Calculated properties

In the lab, MgNi3C (Pm-3m) shows a = 3.806 Å (cubic antiperovskite, powder).
Task: estimate the PBEsol result for perovskite MgNi3C.
Answer: lattice constant a 3.772 Å

Experiment gives Nd10OSe14 (I41/acd) a = 15.598, c = 20.629 Å (293 K, diffraction).
Q: What does r2SCAN+D4 give for Nd10OSe14 (I4_1/acd)?
A: The lattice constant a is 15.674 Å and the lattice constant c is 20.727 Å.